crystal	symmetry	case	measured	functional	total magnetic moment per atom [μ_B/atom]
Co2AgAl	P3m1	-1% uniaxial strain along [1-100]	-	hybrid DFT (HSE06)	1.0
europium dicarbide	I4/mmm	+3% biaxial strain in the (001) plane, other dimensions held	unstrained EuC2 (C2/c): saturation moment per atom = 2.233 μB (ceramic, 2.5 K, vibrating sample magnetometry up to 14 T)	DFT (r2SCAN)	2.3
MnGe$_2$I$_6$	C2/m	on the lattice of MgGe2I6	-	r²SCAN+rVV10	0.6
SrNi2F6	P-31m	-	-	hybrid DFT (HSE06)	0.4
Co5Ge	P2/m	-	-	r²SCAN+rVV10	1.4
MnCu$_5$	Cmmm	-	-	DFT (LDA)	0.6
Ti$_2$Zn	P6$_3$/mmc	on the lattice of Ti2Al	-	PBEsol+SOC	0.2
TiAs	P-6m2	-2% biaxial strain in the (0001) plane	-	DFT (PBEsol)	0.4
Cu$_2$CoBr$_4$	I$\bar{4}$2m	-	-	BEEF-vdW	0.4
NaRuF6	R-3	biaxial ε∥ = +1%, (0001) plane	-	DFT (r2SCAN)	0.4
ScMnAsO	P4/nmm	-	-	rVV10	0.4
NaLi$_2$MoF$_6$	R$\bar{3}$	-	-	PBEsol+SOC	0.3
CuSiS3	C2/m	-	-	rev-vdW-DF2	0.1
CoPt$_3$	Pm$\bar{3}$m	-	saturation moment per atom = 0.61 μB	HSE12s	0.9
TiCo$_2$Al$_2$	I4/mmm	at 6 GPa	-	DFT (PBEsol)	0.5
hcp nickel	-	-	Ni (Fm-3m): saturation moment per atom = 0.6 μB (bulk)	r²SCAN+SOC	0.7
NiSnF$_6$	R$\bar{3}$	-3% uniaxial strain along [0001], other dimensions held	-	LAK	0.2
HfZrMn$_4$	F$\bar{4}$3m	-	-	DFT (r2SCAN)	0.8
MnFe$_2$Ga$_3$	Cmmm	-	-	MS1	1.1
NaRhF6	R-3	-	-	BLYP	0.2
IrCo7	Fm-3m	on the lattice of IrRh7	-	hybrid DFT (HSE06)	2.0
cesium hexafluoroosmate(V)	R$\bar{3}$	+1.5% uniaxial strain along [1-100]	-	r²SCAN0	0.4
Ta2Mn	I4/mcm	-	-	MS0	0.4
ReNb$_2$S$_2$Se$_4$	P3m1	-	-	hybrid DFT (HSE06)	0.1